| compound | space group | method | volume per atom [Å³ per atom] | experimental value |
|---|---|---|---|---|
| orthorhombic perovskite SmFeO3 | - | DFT (PBE) | 12 | volume = 11.64 Å³/atom (296 K, diffraction) |
| cubic BaZrO3 | Pm-3m | r²SCAN+rVV10 | 15 | volume = 14.73 Å³/atom (diffraction) |
| Fe2B2O5 | P-1 | r²SCAN+rVV10 | 10 | - |
| Ga2Sn2S5 | Pna21 | rVV10 | 24 | volume = 23.33 Å³/atom (diffraction) |
| K2Si2O5 | Cc | BEEF-vdW | 16 | volume = 15.15 Å³/atom (150 K, diffraction) |
| chalcopyrite AgInS2 | I-42d | DFT-LDA | 23 | volume = 24.16 Å³/atom (diffraction) |
| KEuSiS4 | P21 | BLYP | 29 | volume = 24.64 Å³/atom (170 K, diffraction) |
| Ni2Si | Pnma | OFR2 | 11 | volume = 10.92 Å³/atom (diffraction) |
| potassium red bronze (KMo3O9) | - | r2SCAN meta-GGA | 14 | volume = 13.59 Å³/atom (diffraction) |
| Na2SO3 | P-3 | optB88-vdW | 13 | volume = 13.10 Å³/atom (diffraction) |
| Nd3Ga3Ge2O10S3 | P-62c | optB86b-vdW | 15 | - |
| Pd2ZrGa | Fm-3m | PBE+D3 | 16 | - |
| alpha-P4S3 | - | SCAN | 26 | volume = 24.29 Å³/atom (diffraction) |
| GaCl3 | C2/m | optB86b-vdW | 29 | volume = 29.31 Å³/atom (diffraction) |
| orthorhombic BaI2 | Pnma | DFT (PBE) | 44 | volume = 42.18 Å³/atom (diffraction) |
| tetragonal Pt2Si | - | vdW-DF3-opt2 | 16 | volume = 15.49 Å³/atom (diffraction) |